According to r2SCAN+rVV10, MnSbSe2I [C2/m] has a calculated logarithmic volume derivative of the minimum direct bandgap of -1.74 eV, a volume dependence of the magnetic moment, ∂ln m/∂ln V of 0.12 and a bulk modulus of 34.4 GPa.
According to r2SCAN+rVV10, InAl3Sb4 [P-43m] has a calculated logarithmic volume derivative of the minimum direct bandgap of 0.60 eV and a bulk modulus of 54.4 GPa.
In the lab, LiYF4 (I41/a) shows a bulk modulus of 80 GPa (equation-of-state fit to experimental data). At the DFT-r2SCAN level, tetragonal LiYF4 shows a calculated logarithmic volume derivative of the minimum direct bandgap of -5.68 eV and a bulk modulus of 86.1 GPa.
According to DFT-r2SCAN, Y3Ge6N11 [P4bm] has a calculated logarithmic volume derivative of the minimum direct bandgap of -1.80 eV and a bulk modulus of 89.4 GPa.
At the r2SCAN+U level, LaCoTeO6 [P312] shows a calculated logarithmic volume derivative of the minimum direct bandgap of -2.80 eV and a bulk modulus of 153 GPa.
At the DFT-r2SCAN level, SrWN3 [C2/m] shows a calculated logarithmic volume derivative of the minimum direct bandgap of -1.43 eV and a bulk modulus of 95.0 GPa.
According to r2SCAN+rVV10, La3MgAlSe7 [P63] has a calculated logarithmic volume derivative of the minimum direct bandgap of 3.33 eV and a bulk modulus of 52.4 GPa.
At the r2SCAN+rVV10 level, InAl2Sb3 [Cc] shows a calculated logarithmic volume derivative of the minimum direct bandgap of -2.95 eV and a bulk modulus of 53.6 GPa.
At the DFT-r2SCAN level, BaTeS2O8 [C2/m] shows a calculated logarithmic volume derivative of the minimum direct bandgap of 1.77 eV and a bulk modulus of 42.6 GPa.
According to DFT-r2SCAN, Cu3(P2O7)2 [P-1] has a calculated logarithmic volume derivative of the minimum direct bandgap of 0.34 eV and a bulk modulus of 31.1 GPa.
According to DFT-r2SCAN, LaAsO3 [R3m] has a calculated logarithmic volume derivative of the minimum direct bandgap of -1.04 eV and a bulk modulus of 27.0 GPa.
At the DFT-r2SCAN level, AuScGeS3 [Cmcm] shows a calculated logarithmic volume derivative of the minimum direct bandgap of 2.82 eV and a bulk modulus of 52.6 GPa.
According to r2SCAN+rVV10, CuMnInTe3 [Cm] has a calculated logarithmic volume derivative of the minimum direct bandgap of -4.02 eV, a volume dependence of the magnetic moment, ∂ln m/∂ln V of 0.18 and a bulk modulus of 48.1 GPa.
Experiment gives HoPO4 (I41/amd) a bulk modulus of 152 GPa (zircon, single crystal, 300 K, high-pressure single-crystal XRD). According to DFT-r2SCAN, HoPO4 [I41/amd] (remark: 4f levels left out) has a calculated logarithmic volume derivative of the minimum direct bandgap of -7.95 eV and a bulk modulus of 155 GPa.
At the r2SCAN+rVV10 level, Ba2SrBi2 [P-3m1] shows a calculated logarithmic volume derivative of the minimum direct bandgap of -1.43 eV and a bulk modulus of 27.2 GPa.
According to r2SCAN+rVV10, SiTe2 [Ibam] has a calculated logarithmic volume derivative of the minimum direct bandgap of 2.38 eV and a bulk modulus of 12.1 GPa.
According to r2SCAN+U, PbFe2(P2O7)2 [P-1] has a calculated logarithmic volume derivative of the minimum direct bandgap of -0.30 eV, a volume dependence of the magnetic moment, ∂ln m/∂ln V of 0.01 and a bulk modulus of 72.5 GPa.
At the r2SCAN+rVV10 level, C8H7NdO9 [P-1] (remark: 4f levels left out) shows a calculated logarithmic volume derivative of the minimum direct bandgap of 1.12 eV and a bulk modulus of 38.7 GPa.
At the r2SCAN+U level, Zn2CoO4 [P4_122] shows a calculated logarithmic volume derivative of the minimum direct bandgap of 4.05 eV, a volume dependence of the magnetic moment, ∂ln m/∂ln V of 1.44 and a bulk modulus of 185 GPa.
According to DFT-r2SCAN, Li2La2Ti3O10 [I4/mmm] has a calculated logarithmic volume derivative of the minimum direct bandgap of 0.77 eV and a bulk modulus of 117 GPa.
According to DFT-r2SCAN, Sr3SiO5 [I4/mcm] has a calculated logarithmic volume derivative of the minimum direct bandgap of -5.60 eV and a bulk modulus of 94.6 GPa.
Experimentally, BaMg(CO3)2 (R-3c) has a bulk modulus of 66.2 GPa (single crystal, single-crystal X-ray diffraction in a diamond-anvil cell). At the DFT-r2SCAN level, BaMg(CO3)2 [R-3] shows a calculated logarithmic volume derivative of the minimum direct bandgap of 1.40 eV and a bulk modulus of 66.7 GPa.
As measured, As2Se3 (amorphous) has a bulk modulus of 14.038 GPa (298 K, isothermal, ultrasonic interferometry). At the r2SCAN+rVV10 level, As2Se3 [P-3m1] shows a calculated logarithmic volume derivative of the minimum direct bandgap of 3.79 eV and a bulk modulus of 36.0 GPa.
According to r2SCAN+rVV10, C10H16CdN6NiO2 [C2/c] has a calculated logarithmic volume derivative of the minimum direct bandgap of 1.14 eV and a bulk modulus of 15.4 GPa.